First-principles data

Q: What does DFT-HSE06 give for tetragonal Ag2GaInTe4 (space group No. 121)?
A: The volume is 32.4 Å³/atom.

Task: estimate the HSEsol result for tetragonal NbRu2Ti2V2Zr (space group No. 115).
Answer: volume 15.6 Å³/atom

Q: What does DFT-PBEsol give for trigonal C2SiZr (space group No. 156) (-1.5% biaxial strain in the (0001) plane)?
A: The volume is 12.9 Å³/atom.

Q: What does MACE-MPA-0 (machine-learned potential) give for Mn5Ni6Al (space group Immm)?
A: The volume is 12.5 Å³/atom.

Q: What does DFT-r2SCAN give for monoclinic HgPb2Se4Zn (space group No. 6)?
A: The volume is 31.8 Å³/atom.

Task: estimate the PET-MAD-S 1.6 (machine-learned potential) result for monoclinic CdI3 (space group No. 5).
Answer: volume 44.8 Å³/atom

Q: What does GFN1-xTB (tight binding) give for W2Mo2SSe7 (space group P3m1) (+1% biaxial strain in the (0001) plane) (remark: doubtful: it relaxed to a cell whose proportions differ from the given one's by over 8%)?
A: The volume is 19.3 Å³/atom.

Task: estimate the DFT-PBEsol result for tetragonal MgMnSe2 (space group No. 115) (at 6 GPa).
Answer: volume 23.0 Å³/atom

Task: estimate the DFT-PBEsol result for monoclinic As4La3P2Y3 (space group No. 5) (+3% uniaxial strain along [010]).
Answer: volume 25.8 Å³/atom

Task: estimate the DFT-PBEsol result for cubic Cd4STe3 (space group No. 215).
Answer: volume 31.8 Å³/atom

Q: What does r2SCAN+D3(BJ) give for trigonal Se4TaTe2Zr2 (space group No. 156)?
A: The volume is 26.9 Å³/atom.

Experiment gives unstrained Ba2BiO6Sb (R-3) a volume of 15.66 Å³/atom (diffraction).
Q: What does PET-MAD-S 1.6 (machine-learned potential) give for rhombohedral Ba2BiO6Sb (space group No. 148) (-1% biaxial strain in the (0001) plane)?
A: The volume is 15.6 Å³/atom.